Simulation summary

- rhombohedral GaS [R-3m]: rev-vdW-DF2 lowest optical phonon at the zone centre (negative if imaginary) 71.49 cm⁻¹, mean lattice thermal conductivity at 300 K 19.05 W/(m K), lattice thermal conductivity across the c axis at 300 K 27.43 W/(m K), mean lattice thermal conductivity at 300 K with a single isotope of each element 19.97 W/(m K); vs observed: GaS (P63/mmc): thermal conductivity 10 W/(m K) (single crystal, in the basal plane, 295 K, steady-state heat flow)
- hexagonal AlGaLa [P6_3/mmc]: r²SCAN lowest optical phonon at the zone centre (negative if imaginary) 62.86 cm⁻¹